Calculated properties

| crystal | space group | case | observed | functional | remark | result |
|---|---|---|---|---|---|---|
| Ti6ZnSn | P-6m2 | - | - | GGA-PBEsol | doubtful | Hill shear modulus 50.95 GPa; Young's modulus (Voigt–Reuss–Hill average) 134.3 GPa; elastic tensor component C11 188.5 GPa; elastic tensor component C12 97.25 GPa; elastic tensor component C13 77.50 GPa; elastic tensor component C33 227.1 GPa |
| ordered HgS0.5Se0.5 | P3m1 | - | - | GGA-PBE | doubtful | Hill shear modulus 13.38 GPa; Young's modulus (Voigt–Reuss–Hill average) 36.50 GPa; elastic tensor component C11 63.33 GPa; elastic tensor component C12 39.68 GPa; elastic tensor component C13 30.30 GPa; elastic tensor component C33 76.32 GPa |
| Sb2Al3As5 | R3m | - | - | SevenNet-0 (machine-learned potential) | - | Hill shear modulus 7.33 GPa; Young's modulus (Voigt–Reuss–Hill average) 20.72 GPa; elastic tensor component C11 76.47 GPa; elastic tensor component C12 36.24 GPa; elastic tensor component C13 23.80 GPa; elastic tensor component C33 52.29 GPa |
| ordered In1.5Al0.5O3 | R3 | - | - | SevenNet-l3i5+D3(BJ) (machine-learned potential) | - | Hill shear modulus 74.19 GPa; Young's modulus (Voigt–Reuss–Hill average) 194.5 GPa; elastic tensor component C11 306.3 GPa; elastic tensor component C12 151.2 GPa; elastic tensor component C13 106.1 GPa; elastic tensor component C33 230.4 GPa |
| CdMg3SeTe3 | Pmm2 | - | - | MACE-MPA-0 (machine-learned potential) | - | Hill shear modulus 12.73 GPa; Young's modulus (Voigt–Reuss–Hill average) 34.15 GPa; Poisson's ratio (Hill) 0.342; polycrystalline longitudinal elastic wave velocity vl 3.611 km/s; transverse sound velocity vt of the polycrystalline aggregate 1.771 km/s; θD^el 184.4 K |
| MgCo6Ga6 | P6/mmm | - | - | PET-OMat-S (machine-learned potential) | - | Hill shear modulus 39.52 GPa; Young's modulus (Voigt–Reuss–Hill average) 107.1 GPa; elastic tensor component C11 179.0 GPa; elastic tensor component C12 132.2 GPa; elastic tensor component C13 66.06 GPa; elastic tensor component C33 216.9 GPa |
| FePd3Co3Al | P-4m2 | - | - | EAM (force field) | - | Hill shear modulus 50.09 GPa; Young's modulus (Voigt–Reuss–Hill average) 135.9 GPa; elastic tensor component C11 193.0 GPa; elastic tensor component C12 144.4 GPa; elastic tensor component C13 139.2 GPa; elastic tensor component C33 192.2 GPa |
| InGa2P2Sb | Imm2 | using the InGa2As2Sb cell parameters | - | GGA-PBEsol | - | Hill shear modulus 32.95 GPa; Young's modulus (Voigt–Reuss–Hill average) 78.82 GPa; Poisson's ratio (Hill) 0.196; polycrystalline longitudinal elastic wave velocity vl 4.351 km/s; transverse sound velocity vt of the polycrystalline aggregate 2.675 km/s; θD^el 295.4 K |
| trigonal elemental selenium | P3221 | - | shear modulus 6.46 GPa (gray), Young's modulus 24 GPa, C11 18.6 GPa (trigonal, single crystal, 298 K), C12 7.1 GPa (hexagonal, single crystal, 300 K), C13 20.2 GPa (single crystal) | GGA-PBEsol | - | Hill shear modulus 20.06 GPa; Young's modulus (Voigt–Reuss–Hill average) 49.01 GPa; elastic tensor component C11 37.57 GPa; elastic tensor component C12 10.42 GPa; elastic tensor component C13 28.60 GPa |
| Ti2TaCu6Pt3 | Pmm2 | - | - | PET-OMat-S (machine-learned potential) | - | Hill shear modulus 36.85 GPa; Young's modulus (Voigt–Reuss–Hill average) 102.8 GPa; Poisson's ratio (Hill) 0.394; polycrystalline longitudinal elastic wave velocity vl 4.168 km/s; transverse sound velocity vt of the polycrystalline aggregate 1.741 km/s; θD^el 242.4 K |
| Zn4SSeTe2 | P3m1 | - | - | Stillinger-Weber (force field) | - | Hill shear modulus 34.15 GPa; Young's modulus (Voigt–Reuss–Hill average) 90.46 GPa; elastic tensor component C11 153.0 GPa; elastic tensor component C12 75.14 GPa; elastic tensor component C13 53.07 GPa; elastic tensor component C33 117.1 GPa |
| Fe5Mn3 | Im-3m | - | - | MACE-MPA-0 (machine-learned potential) | - | Hill shear modulus 82.31 GPa; Young's modulus (Voigt–Reuss–Hill average) 196.8 GPa; elastic tensor component C11 155.1 GPa; elastic tensor component C12 84.01 GPa; elastic tensor component C44 142.8 GPa; Poisson's ratio (Hill) 0.196 |